DFT results

At the CHGNet 0.3.0 (machine-learned potential) level, RuCoPtSi6 in Imm2 (remark: doubtful: it relaxed to a cell whose proportions differ from the given one's by over 8%) shows a volume of 14.4 Å³ per atom. At the DFT-LDA level, fcc Ru shows a volume of 13.1 Å³ per atom. Experimentally, Ru (P63/mmc) has a volume of 13.55 Å³/atom (diffraction). According to GGA-PBEsol, Mg2ScTa in Pmm2 (+1.6% biaxial strain in the (001) plane) has a volume of 20.5 Å³ per atom. According to rigid-ion Morse (force field), Ba2SrTi3O9 in P3m1 (remark: doubtful) has a volume of 12.6 Å³ per atom. At the r²SCAN level, SrAl2ZrO6 in P4/mmm (at 6 GPa) shows a volume of 9.8 Å³ per atom. According to PBE+D3(BJ), Li4C2N3F3 in P-62m has a volume of 10.0 Å³ per atom. At the PBEsol+D3(BJ) level, CdZn4S4Te in R3m shows a volume of 21.5 Å³ per atom. According to PET-OMat-S (machine-learned potential), ScTaV4 in F-43m has a volume of 15.8 Å³ per atom. According to SevenNet-0 (machine-learned potential), AgY3S3TeSe in P-6 has a volume of 38.5 Å³ per atom. At the GGA-PBEsol level, CoNi3O4 in P2/m (-1.5% uniaxial strain along [100]) shows a volume of 8.8 Å³ per atom. At the PET-OMAD-S (machine-learned potential) level, double perovskite Cs2NaScCl6 in Fm-3m shows a volume of 28.3 Å³ per atom. At the MACE-MPA-0 (machine-learned potential) level, Zn4GeSiO8 in I-4 shows a volume of 12.2 Å³ per atom. According to r2SCAN+SOC, rock-salt InN in Fm-3m has a volume of 12.6 Å³ per atom. In experiments on InN (P63mc), the volume is 15.39 Å³/atom (diffraction). At the GGA-PBE level, CoNiGeSi in Pmn21 (-0.75% uniaxial strain along [100]) shows a volume of 12.7 Å³ per atom. At the PBE+D3(BJ) level, InGa2AlS4 in P3m1 shows a volume of 22.7 Å³ per atom. At the GGA-PBE level, In3Ga2N5 in R-3m shows a volume of 11.7 Å³ per atom.